r2SCAN+rVV10 run on orthorhombic RbIn2Sn2Br7 [Imm2] finished: volume = 36.7 Å^3/atom
r2SCAN run on monoclinic Pb(N3)Cl [P2_1/m] finished: volume = 17.2 Å^3/atom
r2SCAN run on YCo2Ga3 [P6/mmm] finished: volume = 15.5 Å^3/atom
r2SCAN run on orthorhombic Mg3Au2Ga [Immm] finished: volume = 19.0 Å^3/atom
r2SCAN+rVV10 run on C7H9N3O [P21/c] finished: volume = 9.0 Å^3/atom
r2SCAN+rVV10 run on triclinic C7H12O4 [P-1] finished: volume = 7.9 Å^3/atom [experimental value: volume 8.74 Å³/atom (243 K, diffraction)]
r2SCAN+rVV10 run on tetragonal Mg2SnBi [P4/mmm] finished: volume = 24.7 Å^3/atom
r2SCAN run on orthorhombic As3P [Pmm2] finished: volume = 20.9 Å^3/atom
r2SCAN run on cubic ZrPd3 [Pm-3m] finished: volume = 16.0 Å^3/atom [experimental value: ZrPd3 (P63/mmc): volume 15.74 Å³/atom (diffraction)]
r2SCAN run on monoclinic La4SnSi [P2_1/m] finished: volume = 31.3 Å^3/atom
r2SCAN+rVV10 run on rhombohedral C21H21ClO3Sn [R3] finished: volume = 10.1 Å^3/atom [experimental value: volume 10.69 Å³/atom (293 K, diffraction)]
r2SCAN+rVV10 run on CaSn2Bi2 [R-3m] finished: volume = 31.9 Å^3/atom